Simulation summary

compound  space group  case  theory  result  experimental value
Ta2WNbC2  No. 6  -  r2SCAN  mean density of states in a window of roughly ±0.2 eV centred on EF 0.359 states/eV per atom; unscreened plasma energy averaged over polarisation directions 4.804 eV; ρ × λ (directional average) 12.94 10⁻¹⁶ Ω m²  -
Y2PdAg  No. 38  -  HSE06  mean density of states in a window of roughly ±0.2 eV centred on EF 0.508 states/eV per atom; average vF 5.183 10⁵ m/s  -
TiNb  No. 139  -  HISS  mean density of states in a window of roughly ±0.2 eV centred on EF 1.269 states/eV per atom  -
V2AlO  No. 194  -  SCAN  mean density of states in a window of roughly ±0.2 eV centred on EF 0.705 states/eV per atom  -
La2PdCuGe2  P-6m2  at 1.5 GPa  r2SCAN  mean density of states in a window of roughly ±0.2 eV centred on EF 0.510 states/eV per atom  -
Y2AlC  R-3m  -  HSE06  mean density of states in a window of roughly ±0.2 eV centred on EF 0.470 states/eV per atom; average vF 3.592 10⁵ m/s  -
BaPdSn  P63/mmc  -  MS-PBEl  mean density of states in a window of roughly ±0.2 eV centred on EF 1.041 states/eV per atom  -
Hf3Te  Pm-3m  -  HISS  mean density of states in a window of roughly ±0.2 eV centred on EF 0.668 states/eV per atom; average vF 4.191 10⁵ m/s  -
Y2NiAuC  No. 123  -  HSE06  mean density of states in a window of roughly ±0.2 eV centred on EF 0.525 states/eV per atom; GH 47.89 GPa; Hill Young's modulus EH 126.1 GPa; elastic stiffness constant C11 198.8 GPa; elastic stiffness constant C12 46.89 GPa; elastic stiffness constant C13 78.38 GPa  -
La3SnO  No. 44  -  HSE06  mean density of states in a window of roughly ±0.2 eV centred on EF 0.683 states/eV per atom  -
LaOsSi3  No. 107  -  PBEsol  mean density of states in a window of roughly ±0.2 eV centred on EF 0.366 states/eV per atom  -
HfAg5  P4/mmm  +1% biaxial strain in the (001) plane  mBEEF  mean density of states in a window of roughly ±0.2 eV centred on EF 0.533 states/eV per atom; avg. in-plane stress (+ = tension) 0.868 GPa  -
Mo5W3  No. 65  -  HSE06  mean density of states in a window of roughly ±0.2 eV centred on EF 0.410 states/eV per atom  -
BaZn2AlGe  No. 44  -  r2SCAN  mean density of states in a window of roughly ±0.2 eV centred on EF 0.268 states/eV per atom; unscreened plasma energy averaged over polarisation directions 3.993 eV; ρ × λ (directional average) 22.77 10⁻¹⁶ Ω m²  -
ScMnAsO  No. 129  -  rVV10  mean density of states in a window of roughly ±0.2 eV centred on EF 0.383 states/eV per atom; degree of spin polarisation around EF -37.66 %; largest atomic spin magnetic moment 1.737 μB  -
OsN2  Pnnm  -  HSEsol  mean density of states in a window of roughly ±0.2 eV centred on EF 0.126 states/eV per atom  -
Zr2N  No. 58  -  HSE12s+SOC  mean density of states in a window of roughly ±0.2 eV centred on EF 0.377 states/eV per atom  -
FeGe2  I4/mcm  at 3 GPa  r2SCAN  mean density of states in a window of roughly ±0.2 eV centred on EF 0.380 states/eV per atom; degree of spin polarisation around EF -3.76 %; largest atomic spin magnetic moment 1.815 μB  FeGe2 (I4/mcm) at ambient pressure: ordered moment 1.2 μB (for Fe)
Nb2MoCo  No. 123  +2.4% strain applied along the [001] axis  TASK  mean density of states in a window of roughly ±0.2 eV centred on EF 0.589 states/eV per atom; average vF 4.187 10⁵ m/s; degree of spin polarisation around EF 44.33 %; largest atomic spin magnetic moment 1.683 μB  -
Nb5In3  No. 65  -  HSE06  mean density of states in a window of roughly ±0.2 eV centred on EF 0.471 states/eV per atom  -
Mg2RuGa  No. 194  -  HSE12s  mean density of states in a window of roughly ±0.2 eV centred on EF 0.494 states/eV per atom  -
V2Ni2PtPd  No. 25  under biaxial strain of -0.5% in the (100) plane  r2SCAN+SOC  mean density of states in a window of roughly ±0.2 eV centred on EF 0.806 states/eV per atom; strain energy 0.837 meV atom⁻¹; avg. in-plane stress (+ = tension) -1.997 GPa  -
TaIr2Ga  No. 139  -  r2SCAN  mean density of states in a window of roughly ±0.2 eV centred on EF 0.194 states/eV per atom; average vF 4.564 10⁵ m/s; unscreened plasma energy averaged over polarisation directions 3.245 eV; in-plane Drude plasma frequency 2.164 eV; unscreened plasma frequency along c 4.714 eV; ρ × λ (directional average) 35.15 10⁻¹⁶ Ω m²  -
half-Heusler MgPtSb  -  +1% (110) biaxial strain, out-of-plane dimension fixed  PBEsol  mean density of states in a window of roughly ±0.2 eV centred on EF 0.423 states/eV per atom; average vF 7.796 10⁵ m/s; strain energy 2.987 meV atom⁻¹; avg. in-plane stress (+ = tension) 2.187 GPa  -